DFT results

Compound, Symmetry, Case, Theory, Remark, Result, experimental value
Mg3ZnO4, Pmmm, -2% uniaxial strain along [100], PBEsol, -, minimum optical phonon frequency ω_min at the Γ point (imaginary modes negative) 159.2 cm⁻¹; mean clamped-ion dielectric constant 3.606, -
senarmontite (O3Sb2), -, -, r²SCAN+D3(BJ), -, volume 16.9 Å³ per atom, volume = 17.34 Å³/atom (diffraction)
rutile SnO2, P42/mnm, +2% biaxial strain in the (110) plane, AM05, -, minimum optical phonon frequency ω_min at the Γ point (imaginary modes negative) 126.3 cm⁻¹, -
MnMoCS, P-6m2, -, PW91, -, net magnetization 0.55 Bohr magnetons per atom, -
matlockite (ClFPb), -, (001)-plane biaxial strain: +3%, GLLB-SC, -, computed smallest direct gap 6.130 eV, "unstrained ClFPb (P4/nmm): band gap = 5.2 eV (single crystal, reflection spectroscopy)"
SnGe3Se4, Cm, -, PBEsol, -, volume 22.9 Å³ per atom, -
Gd2OsSi3, #194, -, PBE+U, -, formation energy from the elements -0.65 eV/atom, -
zinc-blende AgCl, -, +3% axial strain in the [110] direction, PBE, doubtful, static dielectric constant 7.6, "unstrained AgCl (rock salt (B1), Fm-3m): static permittivity = 12.3 (at 1 MHz)"
VReS4, -, "sheet, +1% biaxial strain in its plane", HSE06, -, VBM depth below vacuum 6.04 eV, -
Ga2STe, #123, -, SCAN, -, volume 21.5 Å³ per atom, -
rock-salt FLi, -, -, HSE06@PBE, -, computed E_gap 11.04 eV, "band gap = 13.7 eV (single crystal, optical absorption)"
GaInPSb, #156, (0001)-plane biaxial strain: +1%, PBEsol, -, density of states within about 0.2 eV of the Fermi energy 0.149 states/eV per atom; strain energy Es 1.598 meV/atom; mean in-plane stress (negative in compression) 0.994 GPa; average electron speed at the Fermi level 3.304 10⁵ m/s, -
WVO4, Cmmm, -1.2% uniaxial strain along [100], PBE, -, volume 10.8 Å³ per atom, -
BiFeLa2O6, #187, -, TPSS, -, density of states within about 0.2 eV of the Fermi energy 0.283 states/eV per atom; spin polarisation in the vicinity of the Fermi level 3.32 %; maximum atom-resolved spin moment 3.613 μB, -
Al2O6SrTi, #121, -, MACE-MPA-0+D3(BJ) (machine-learned potential), -, volume 10.0 Å³ per atom, -
AlAsInP, #31, -, B3LYP, -, computed smallest direct gap 2.095 eV, -
AgScSe2, #19, -, PBEsol, -, formation energy from the elements -1.08 eV/atom, -
CuNi2Ru, #65, -, MACE-MPA-0 (machine-learned potential), -, minimum optical phonon frequency ω_min at the Γ point (imaginary modes negative) 86.42 cm⁻¹, -
InNaO4Sn, #26, -, PBEsol, doubtful, directionally averaged hole effective mass (harmonic mean) 3.200 m_e, -
AgCuLi4P2, #160, -, PET-MAD-S 1.6 (machine-learned potential), without LO-TO splitting, highest-frequency Γ mode without LO–TO splitting 451 cm⁻¹, -
P4Si3, #220, -, r²SCAN+D3(BJ), -, computed E_gap 0.00 eV, -
Ga2SeTe2, -, 2D sheet, LDA, -, density of states within about 0.2 eV of the Fermi energy 0.365 states/eV per atom, -
Cs4S4Sn, #215, (001)-plane biaxial strain: +3.6%, PBEsol, -, density ρ 3.699 g/cm^3; ⟨dNN⟩ 2.888 angstrom; minimum first-shell distance around Cs 3.475 angstrom; longest Cs bond length in the first coordination shell 3.825 angstrom; εzz (z normal to the (001) plane) -1.957 %, -
AuBr, #141, -, GW (G0W0 from PBE), -, computed smallest direct gap 3.367 eV, -